DFT results

HfZr2TiO8 [P2], As substituting for O (site 4 of 4), 12.5% As
functional: DFT-PBEsol
lattice constant a: 6.253 Å
lattice constant b: 5.340 Å
lattice constant c: 6.235 Å
mean distance from the doped site to its 3 nearest neighbours: 2.566 Å
change in volume per atom: 7.286 %

rock-salt LaSe, neutral C in an interstitial position, 32-atom supercell, Se-rich conditions
functional: DFT-PBE
formation energy: 1.85 eV

CaF2-type NiSi$_2$(111), d$_{slab}$ = 9.4 Å
functional: DFT-PBEsol
surface energy: 1.21 J/m2

NiPtCo [Imm2]
functional: SevenNet-l3i5 (machine-learned potential)
shear modulus (Hill average): 78.92 GPa
Young's modulus (Hill average): 212.6 GPa

Hf2Ti6CN7 [I4/mmm]
functional: DFT-PBEsol
density of states within about 0.4 eV of the Fermi level: 0.374 states/eV per atom

ordered Al$_2$Ge$_{0.5}$Si$_{0.5}$S$_5$ [Pmn2$_1$], neutral interstitial S, supercell size: 32 atoms, reference: pure elements
functional: DFT-r2SCAN
remark: doubtful: it includes the strain energy of another functional's geometry
formation energy: 0.42 eV

chalcopyrite MgSiAs2 [I-42d]
functional: DFT-PBEsol
volume: 23.4 Å³/atom

Ba2SeSO6 [Pm]
functional: DFT-PBEsol
mean electronic relative permittivity: 3.387
long-wavelength refractive index (mean over directions): 1.840

PbO [Pmn21], sheet, 4 layers
functional: DFT (LDA)
hole mass (harmonic mean over directions): 2.296 m_e

wurtzite ZnO [P63mc], (10-10) surface, 11.4 Å film
functional: PBE+D4
remark: doubtful: it includes the strain energy of another functional's geometry
surface energy: 1.11 J/m2

AlGa$_2$As$_2$Sb [P3m1]
functional: DFT-r2SCAN
lattice constant a: 4.121 Å
lattice constant c: 10.12 Å

Nb$_4$VTaN$_6$ [P$\bar{6}$2m]
functional: DFT-PBE
remark: doubtful: it includes the strain energy of another functional's geometry
formation energy: -1.17 eV/atom

ordered MoS$_{1.5}$Se$_{0.5}$ [R3m]
functional: r²SCAN+rVV10
calculated widest gap near the Fermi level: 0.776 eV
calculated gap between filled and empty levels: 0.776 eV
observed: MoS1.5Se0.5 (alloy, P63/mmc): optical gap 1.79 eV (1 layer, photoluminescence)

ordered Cs$_{0.5}$Rb$_{0.5}$Cl$_{0.75}$Br$_{0.25}$ [Pmm2], neutral interstitial Rb, biaxial ε$_∥$ = +0.8% on (100) ≡ {110}_tet, 32 atoms/cell, μ$_i$ from the pure elements
functional: DFT-PBE
formation energy: 2.59 eV

alpha-quartz SiO2 [P3221], (0001) surface, 9.1 Å film
functional: DFT-PBEsol
electron affinity: 4.66 eV
observed: SiO2 (amorphous): electron affinity 0.9 eV (298 K)

PtZrGe(110) [F$\bar{4}$3m], d$_{slab}$ = 10.8 Å
functional: DFT-PBEsol
surface energy: 2.12 J/m2

ordered KCl$_{0.5}$I$_{0.5}$(11$\bar{2}$0) [R$\bar{3}$m], d$_{slab}$ = 9.1 Å
functional: HSE06@PBE
electron affinity: 1.33 eV

ScGa2Al3N6 [C2/m], (010) surface, 13.4 Å film
functional: RPBE
ionization potential: 4.70 eV

InSb [P3m1], Al substitutional on In, sublattice concentration 1/18
functional: MACE-MPA-0+D3(BJ) (machine-learned potential)
substitution energy: -0.10 eV

HfZr2TiSe8 [P2/m], sheet, 1 layer
functional: r²SCAN+D3(BJ)
mean distance to the nearest neighbour: 2.628 Å
height between the outermost atoms: 3.191 Å
lattice constant a: 3.729 Å
lattice constant b: 12.90 Å

ordered Hf$_{0.5}$Ti$_{0.5}$Se$_2$(010) [Pc], d$_{slab}$ = 19.4 Å
functional: DFT-PBEsol
surface energy: 0.97 J/m2

Sb$_2$SeTe$_2$, neutral Sb-site vacancy (next to 6 Te) in a sheet, 35-atom supercell
functional: WC
remark: doubtful: the moment doesn't fit the electron count, so bands are partly filled on this k-mesh
calculated widest gap near the Fermi level: 0.768 eV
calculated gap between filled and empty levels: 0.000 eV

ZnHgCdTe$_3$ [P3m1], Ga substitutional on Cd, sublattice concentration 1/4
functional: DFT-r2SCAN
remark: doubtful: the moment doesn't fit the electron count, so bands are partly filled on this k-mesh
net spin moment of the cell: 0.754 μB
largest spin moment on one atom: 0.139 μB

ordered In$_{0.8}$Ga$_{0.2}$P$_{0.8}$As$_{0.2}$ [Cm], neutral P-site vacancy (site 2 of 4), 30-atom supercell
functional: DFT-PBE
calculated gap between filled and empty levels: 0.000 eV

HfTi7Si8 [Pm]
functional: DFT-PBE
density of states within about 0.4 eV of the Fermi level: 0.402 states/eV per atom

B31 NiSi
functional: WC
density of states within about 0.2 eV of the Fermi level: 0.287 states/eV per atom

ordered Mg$_{0.75}$Zn$_{0.25}$Ge$_{0.5}$Si$_{0.5}$N$_2$ [P1]
functional: DFT-r2SCAN
electron effective mass: 0.30 m_e

CdHg2Se3 [P3m1], neutral Hg vacancy (site 1 of 2), 24-atom cell, from the pure elements
functional: DFT-r2SCAN
formation energy: 2.26 eV

AlInMgO$_4$ [R3m], Hg substitutional on Al, sublattice concentration 1/4
functional: DFT-PBEsol
remark: doubtful
lattice constant c: 25.17 Å

HfSSe, sheet
functional: DFT-r2SCAN
calculated band gap: 1.04 eV

ordered Cd$_{0.5}$Zn$_{0.5}$S$_{0.5}$Se$_{0.5}$ [P3m1]
functional: Stillinger-Weber (force field)
volume: 23.8 Å³/atom

PtTiGe$_2$(100) [Pmn2$_1$], d$_{slab}$ = 3.7 Å
functional: DFT-r2SCAN
electron affinity: 4.26 eV